Simulation summary

1. Co2 Cu1 Ni2 (R3m, No. 160): r2SCAN meta-GGA net moment 1.00 μB per atom
2. C6 Cr1 Nb2 Ta3 (P3m1, No. 156), -4.5% uniaxial strain along [1-100]: optB86b-vdW net moment 0.12 μB per atom
3. Fe2CoGe (P4/mmm): optPBE-vdW net moment 1.30 μB per atom [observed: Fe2CoGe (F-43m): saturation moment per atom 1.25 μB (polycrystal, 5 K, SQUID magnetometry at 5 T)]
4. Fe1 Ni5 (Cmmm, No. 65): MGGAC net moment 1.11 μB per atom
5. Ba2 Co1 La1 O6 (Fm-3m, No. 225), +1% biaxial strain in the (001) plane: HSE06 hybrid DFT net moment 0.20 μB per atom
6. CsCl-type cobalt monosilicide, +1% uniaxial strain along [111], other dimensions held: DFT (PBEsol) net moment 0.24 μB per atom
7. Al1 Co2 Cu2 Ir1 (Imm2, No. 44): DFT-LDA net moment 0.41 μB per atom
8. Fe2 Mg1 O9 Sr3 (P-3m1, No. 164): DD-RSH-CAM net moment 0.00 μB per atom
9. chromia (Cr₂O₃) (Immm, No. 71), spins 120° spiral: WC net moment 0.00 μB per atom
10. Br6 Cr1 Cs2 (Fm-3m, No. 225), +1% uniaxial strain along [110]: DFT (PBEsol) net moment 0.23 μB per atom
11. C2 Fe1 Y2 (C2/m, No. 12), spins alternating (100) planes: r2SCAN meta-GGA net moment 0.00 μB per atom
12. Au5 Cr1 (C2/m, No. 12), +2% uniaxial strain along [001], other dimensions held: DFT (PBEsol) net moment 0.00 μB per atom
13. S1 Se5 Ti2 V1 (P3m1, No. 156), on the lattice of Hf2VSSe5: DFT-LDA net moment 0.12 μB per atom
14. Cl4 Fe1 Pd1 (I-4, No. 82), spins up-up-down-down: DFT (PBEsol) net moment 0.00 μB per atom
15. Cu5 Mn3 (P2/m, No. 10), on the lattice of Mn3Pd5: HSE06 hybrid DFT net moment 0.00 μB per atom
16. Cr1 Rb1 S2 (C2/c, No. 15), on the lattice of RbCrSe2: r2SCAN meta-GGA net moment 0.00 μB per atom
17. Co2 Pt7 (P-31m, No. 162): r2SCAN meta-GGA net moment 0.72 μB per atom
18. Fe1 Mn4 Pd4 Pt1 (P4mm, No. 99): PBEsol+SOC (remark: not the ground state) net moment 2.06 μB per atom
19. Fe2 In1 Si1 (P4/mmm, No. 123), spins ferromagnetic: DFT-LDA net moment 0.30 μB per atom
20. PbOsF6 (R-3): r2SCAN-L net moment 0.25 μB per atom
21. Ni6 Pd1 Pt1 (Fm-3m, No. 225): WC net moment 0.57 μB per atom
22. S8 Sn1 Ti1 V2 (P2/m, No. 10): optB86b-vdW net moment 0.15 μB per atom
23. triclinic CuWO4 (P-1): DFT (PBEsol) net moment 0.16 μB per atom
24. Co1 Fe3 Mn1 (I4mm, No. 107), on the lattice of MnFe3Pt: DFT (PBEsol) net moment 2.19 μB per atom